Simulation summary

According to r²SCAN+U, Mg4W3O14 in P-1 (remark: the magnetic order is undecided) has a site magnetic moment (max.) of 0.40 μ_B, a saturation magnetisation μ_0M_s of 0.05 T, a modulus of the electron spin polarization P(E_F) of 100 % and an energy advantage of parallel spin alignment over the best alternative arrangement of 0.0 meV per magnetic atom.

According to r2SCAN, Ti5Fe4Hg2 in I4/mmm (remark: the magnetic order is undecided) has a site magnetic moment (max.) of 1.89 μ_B, a saturation magnetisation μ_0M_s of 0.00 T and a modulus of the electron spin polarization P(E_F) of 0.00 %.

According to r²SCAN+rVV10, Ni26Bi15S16 in Pm (remark: the magnetic order is undecided) has a site magnetic moment (max.) of 0.51 μ_B, a saturation magnetisation μ_0M_s of 0.00 T, a modulus of the electron spin polarization P(E_F) of 0.00 % and an energy advantage of parallel spin alignment over the best alternative arrangement of -2 meV per magnetic atom.

According to r2SCAN, AgCr2F7 in Imma has a site magnetic moment (max.) of 2.38 μ_B, a saturation magnetisation μ_0M_s of 0.00 T and an energy advantage of parallel spin alignment over the best alternative arrangement of -11 meV per magnetic atom.

According to r²SCAN+rVV10, GdIn11Ge6Te36 in P1 (remark: the magnetic order is undecided) has a site magnetic moment (max.) of 7.03 μ_B, a saturation magnetisation μ_0M_s of 0.04 T and an energy advantage of parallel spin alignment over the best alternative arrangement of 0.0 meV per magnetic atom.

In experiments on CoPt (P4/mmm), the ordered moment is 1.7 μB (for Co, on a powder) and the net moment is 1.2 μB/atom. According to r2SCAN, L10 CoPt in P4/mmm has a site magnetic moment (max.) of 2.20 μ_B, a saturation magnetisation μ_0M_s of 1.07 T, a modulus of the electron spin polarization P(E_F) of 59 % and an energy advantage of parallel spin alignment over the best alternative arrangement of 25 meV per magnetic atom.

Measurements on NiTiO3 (trigonal, R-3) find an ordered moment of 2.2 μB (for Ni, 4.2 K). Measurements on NiTiO3 (R-3) find a saturation moment per atom of 0.446 μB (in a saturating field, 1.5 K, pulsed-field magnetisation). According to r2SCAN, NiTiO3 in Imm2 has a site magnetic moment (max.) of 1.59 μ_B, a saturation magnetisation μ_0M_s of 0.00 T and an energy advantage of parallel spin alignment over the best alternative arrangement of -30 meV per magnetic atom.

At the r2SCAN level, MnAl7Nb7WO32 in Pm shows a site magnetic moment (max.) of 3.92 μ_B, a saturation magnetisation μ_0M_s of 0.00 T and an energy advantage of parallel spin alignment over the best alternative arrangement of -1 meV per magnetic atom.

At the r2SCAN level, FeIr4B2 in P-3m1 shows a site magnetic moment (max.) of 3.27 μ_B, a saturation magnetisation μ_0M_s of 0.00 T, a modulus of the electron spin polarization P(E_F) of 0.00 % and an energy advantage of parallel spin alignment over the best alternative arrangement of -18 meV per magnetic atom.

According to r2SCAN, Ni24Zn8N7 in Pm-3m (remark: the magnetic order is undecided) has a site magnetic moment (max.) of 0.24 μ_B, a saturation magnetisation μ_0M_s of 0.12 T, a modulus of the electron spin polarization P(E_F) of 57 % and an energy advantage of parallel spin alignment over the best alternative arrangement of 2 meV per magnetic atom.

According to r2SCAN, Sr4CuO6 in C2/c has a site magnetic moment (max.) of 0.39 μ_B, a saturation magnetisation μ_0M_s of 0.00 T and an energy advantage of parallel spin alignment over the best alternative arrangement of -2 meV per magnetic atom.

At the r2SCAN level, MoSn15Ge8Si7Sb in P1 shows a site magnetic moment (max.) of 2.04 μ_B, a saturation magnetisation μ_0M_s of 0.00 T, a modulus of the electron spin polarization P(E_F) of 0.00 % and an energy advantage of parallel spin alignment over the best alternative arrangement of -9.6 meV per magnetic atom.

At the r2SCAN level, SrFe7Sc15InS32 in Cm shows a site magnetic moment (max.) of 3.36 μ_B, a saturation magnetisation μ_0M_s of 0.04 T and an energy advantage of parallel spin alignment over the best alternative arrangement of -22 meV per magnetic atom.

According to r2SCAN, CsSc2ZrTe2 in P4/mmm has a site magnetic moment (max.) of 0.96 μ_B, a saturation magnetisation μ_0M_s of 0.00 T and an energy advantage of parallel spin alignment over the best alternative arrangement of -211 meV per magnetic atom.

According to r2SCAN, Ag3HgRu4O12 in C2/m has a site magnetic moment (max.) of 1.25 μ_B, a saturation magnetisation μ_0M_s of 0.00 T, a modulus of the electron spin polarization P(E_F) of 0.00 % and an energy advantage of parallel spin alignment over the best alternative arrangement of -77 meV per magnetic atom.

According to r2SCAN, Lu6Rh8O21 in C2/c (remark: the magnetic order is undecided) has a site magnetic moment (max.) of 0.18 μ_B, a saturation magnetisation μ_0M_s of 0.03 T, a modulus of the electron spin polarization P(E_F) of 31 % and an energy advantage of parallel spin alignment over the best alternative arrangement of 0.0 meV per magnetic atom.

At the HSE06 level, Sr2MoH6 in R-3m (remark: the magnetic order is undecided) shows a site magnetic moment (max.) of 0.76 μ_B, a saturation magnetisation μ_0M_s of 0.20 T and an energy advantage of parallel spin alignment over the best alternative arrangement of 0.0 meV per magnetic atom.

At the r2SCAN level, Lu3Co34Ga33 in P4/m (remark: the magnetic order is undecided) shows a site magnetic moment (max.) of 0.91 μ_B, a saturation magnetisation μ_0M_s of 0.00 T and a modulus of the electron spin polarization P(E_F) of 0.00 %.

In experiments on NiS (P63/mmc), the ordered moment is 1.5 μB (B8 (NiAs type), for Ni, at 0 K). According to r2SCAN, α-NiS has a site magnetic moment (max.) of 1.22 μ_B, a saturation magnetisation μ_0M_s of 0.00 T and an energy advantage of parallel spin alignment over the best alternative arrangement of -277 meV per magnetic atom.

At the r2SCAN level, Ti8C7 in P-3m1 (remark: the magnetic order is undecided) shows a site magnetic moment (max.) of 0.26 μ_B, a saturation magnetisation μ_0M_s of 0.08 T, a modulus of the electron spin polarization P(E_F) of 3 % and an energy advantage of parallel spin alignment over the best alternative arrangement of 0.0 meV per magnetic atom.

According to r2SCAN, Cr5CoSi2 in P-4m2 has a site magnetic moment (max.) of 1.58 μ_B, a saturation magnetisation μ_0M_s of 0.00 T, a modulus of the electron spin polarization P(E_F) of 0.00 % and an energy advantage of parallel spin alignment over the best alternative arrangement of -22 meV per magnetic atom.

At the HSE06 level, NaLi3CaGd4Mg3Si4O16F8 in C2 (remark: the magnetic order is undecided) shows a site magnetic moment (max.) of 6.88 μ_B, a saturation magnetisation μ_0M_s of 0.00 T and an energy advantage of parallel spin alignment over the best alternative arrangement of 0.0 meV per magnetic atom.

At the r²SCAN+U level, Ni4PtO6 in Fddd shows a site magnetic moment (max.) of 1.67 μ_B, a saturation magnetisation μ_0M_s of 0.00 T and an energy advantage of parallel spin alignment over the best alternative arrangement of -59 meV per magnetic atom.

According to r²SCAN+U+rVV10, NiCr2O7 in Cmcm (remark: the magnetic order is undecided) has a site magnetic moment (max.) of 1.66 μ_B, a saturation magnetisation μ_0M_s of 0.00 T and an energy advantage of parallel spin alignment over the best alternative arrangement of 0.0 meV per magnetic atom.